DFT results

Q: What does SCAN give for Ag3PTe4 [P-43m, No. 215]?
A: The density of states within about 0.2 eV of the Fermi energy is 0.444 states/eV per atom.

Q: What does HSE06+D3(BJ) give for C2MgN2Se2 [P2_1/c, No. 14]?
A: The mean atomic volume is 19 Å³/atom.

Task: estimate the r²SCAN result for Cs2Ca2AsSb [P4mm, No. 99] (lattice parameters set to Cs2Sr2AsSb values).
Answer: computed E_g 1.6 eV

Task: estimate the r2SCAN+D3(BJ) result for bismuth selenide (Bi3Se4) [R-3m, No. 166] (ε_[0001] = -1%, uniaxial).
Answer: mean atomic volume 29 Å³/atom
In the lab, unstrained Bi3Se4 (R-3m) shows a volume of 29.67 Å³/atom (diffraction).

Task: estimate the r2SCAN+D3(BJ) result for NbMo3Se6Te2 [P3m1, No. 156] (+0.8% (0001) biaxial strain).
Answer: length of lattice vector a 3.425 Å, unit cell dimension c 26.30 Å, density 6.895 g/cm^3, average nearest-neighbor distance 2.585 Å, distance from molybdenum to the closest atom in its first coordination shell 2.540 Å and maximum distance from Mo to its first-shell neighbors 2.711 Å

Q: What does r2SCAN+D3(BJ) give for Cu2TiTe3 [P21/m]?
A: The mean atomic volume is 24 Å³/atom.
Experiment gives Cu2TiTe3 (C2/m) a volume of 23.34 Å³/atom (diffraction).

Q: What does GGA-PBEsol give for LaGeTeO6 [P312, No. 149] (remark: doubtful: the average over energy may be far from the value at the Fermi level itself, and can even change the other way)?
A: The density of states within about 0.2 eV of the Fermi energy is 0.509 states/eV per atom.

Task: estimate the GGA-PBEsol result for calcium niobium nitride (Ca2NbN3) [C2/c, No. 15] (-3% equibiaxial strain in (010), other strain components zero).
Answer: electron band mass 0.89 m₀

Task: estimate the optPBE-vdW result for yttrium nickel aluminum germanide (Y2NiAl4Ge2) [I4/mmm, No. 139].
Answer: mean atomic volume 19 Å³/atom

Task: estimate the GGA-PBEsol result for Sc3CoGa3Ge2 [P-62m] (-0.75% uniaxial strain along [1-100]).
Answer: density of states within about 0.2 eV of the Fermi energy 0.303 states/eV per atom, strain-induced change in total energy 0.468 meV atom⁻¹ and σ_uniaxial (tensile > 0) -1.250 GPa

Task: estimate the vdW-DF result for lanthanum platinum selenide (La4PtSe3) [Cmmm, No. 65] (+1% strain along [010], no Poisson relaxation).
Answer: density of states within about 0.2 eV of the Fermi energy 0.732 states/eV per atom

Task: estimate the GGA-PBEsol result for vanadium silver selenide (V6AgSe8) [R-3, No. 148].
Answer: mean atomic volume 18 Å³/atom